First-principles data

Within DD-r²SCANH, a substitutional Li impurity at the Te site (Li_Te) in alpha-tellurium dioxide (P41212) (doped with 6.25% lithium) (remark: doubtful) is found to have a theoretical widest band gap in the vicinity of the Fermi level of 1.853 eV. When TeO2 (P41212) is measured, the optical gap is 3.69 eV (from a Tauc plot for an indirect gap, at room temperature, by diffuse reflectance, on a powder). Within r²SCAN+D3(BJ)-ATM, tricalcium aluminate (Ca3Al2O6) (I4/mmm) is found to have a theoretical widest band gap in the vicinity of the Fermi level of 3.253 eV and a theoretical occupied-unoccupied gap of 3.253 eV. Within GW (G0W0@r²SCAN), a substitutional Sb impurity at the S site (Sb_S) (5-fold site) in SrSnS3 (Cmcm) (substituted fraction x = 1/18) is found to have a theoretical widest band gap in the vicinity of the Fermi level of 0.742 eV and a theoretical occupied-unoccupied gap of 0.742 eV. Within HSE06, neutral Ga on the I site (Ga_I) (next to 2 Ga, 3 K and 1 Na) in K2NaGaI4 (P2/m) (cell size N_atoms = 32) is found to have a theoretical widest band gap in the vicinity of the Fermi level of 1.558 eV, a theoretical occupied-unoccupied gap of 0.766 eV, a total spin magnetic moment of the cell of 2 μ_B and a maximum spin magnetic moment on a single atom of 0.476 μ_B. Bi substituting for Se in IrPS3Se (P-1) (1 in 6) was studied in HSE06+D3(BJ), where its theoretical widest band gap in the vicinity of the Fermi level equals 1.415 eV and its theoretical occupied-unoccupied gap equals 0.000 eV. Th3P4-type hafnium(IV) nitride was studied in r²SCAN+rVV10, where its theoretical widest band gap in the vicinity of the Fermi level equals 1.353 eV and its theoretical occupied-unoccupied gap equals 1.353 eV. As measured, it has a band gap of 1.8 eV (cubic (c-Hf3N4)). A neutral S self-interstitial (S_i) in NbS2F2 (P-1) (cell size N_atoms = 30) was studied in HSE06+D3(BJ), where its theoretical widest band gap in the vicinity of the Fermi level equals 2.430 eV and its theoretical occupied-unoccupied gap equals 2.430 eV. A neutral Se vacancy (V_Se) (site 1 of 2) in Hg7Se2Te5 (Cm) (cell size N_atoms = 42) was studied in B3LYP+SOC, where its theoretical widest band gap in the vicinity of the Fermi level equals 0.645 eV and its theoretical occupied-unoccupied gap equals 0.645 eV. Within optB88-vdW, C substituting for P (site 1 of 5) in In5AlP5As (Cm) (1 in 15) is found to have a theoretical widest band gap in the vicinity of the Fermi level of 0.665 eV and a theoretical occupied-unoccupied gap of 0.000 eV. A substitutional Cl impurity at the Ge site (Cl_Ge) in pyrite-type GeN2 (substituted fraction x = 1/8) was studied in HSE06 (remark: doubtful: the moment doesn't fit the electron count, so bands are partly filled on this k-mesh), where its theoretical widest band gap in the vicinity of the Fermi level equals 1.055 eV, its theoretical occupied-unoccupied gap equals 0.000 eV, its total spin magnetic moment of the cell equals 0.750 μ_B and its maximum spin magnetic moment on a single atom equals 0.293 μ_B. Within B3LYP, a substitutional Hg impurity at the Al site (Hg_Al) in AlSCl (P21/m) (substituted fraction x = 1/8) is found to have a theoretical widest band gap in the vicinity of the Fermi level of 3.079 eV, a theoretical occupied-unoccupied gap of 1.281 eV, a total spin magnetic moment of the cell of 1 μ_B and a maximum spin magnetic moment on a single atom of 0.461 μ_B. Within HSE12, a neutral Sn vacancy (V_Sn) (next to 3 S and 3 Se) in a sheet of Sn2PtS4Se2 (cell size N_atoms = 27) is found to have a theoretical widest band gap in the vicinity of the Fermi level of 1.617 eV and a theoretical occupied-unoccupied gap of 1.617 eV. Within GW (G0W0@r²SCAN), neutral Na on the As site (Na_As) (next to 4 Li and 2 Na) in Cs2NaLi3As2 (Pm) (cell size N_atoms = 32) (remark: doubtful) is found to have a theoretical widest band gap in the vicinity of the Fermi level of 0.607 eV and a theoretical occupied-unoccupied gap of 0.607 eV. Within HSE06+D3(BJ), ZrSn2Se6 (P-3m1) is found to have a theoretical widest band gap in the vicinity of the Fermi level of 0.825 eV and a theoretical occupied-unoccupied gap of 0.825 eV. Neutral Hg on the Ti site (Hg_Ti) in Ti2HgBr4 (C2/m) (cell size N_atoms = 28) was studied in r2SCAN (remark: doubtful: a missing or small moment may come from starting with too little spin, or none), where its theoretical widest band gap in the vicinity of the Fermi level equals 0.272 eV and its theoretical occupied-unoccupied gap equals 0.024 eV. A neutral Cr vacancy in BaTl2Cr2O8 (R-3m) (26-atom cell) was studied in r2SCAN, where its theoretical widest band gap in the vicinity of the Fermi level equals 1.765 eV and its theoretical occupied-unoccupied gap equals 1.765 eV.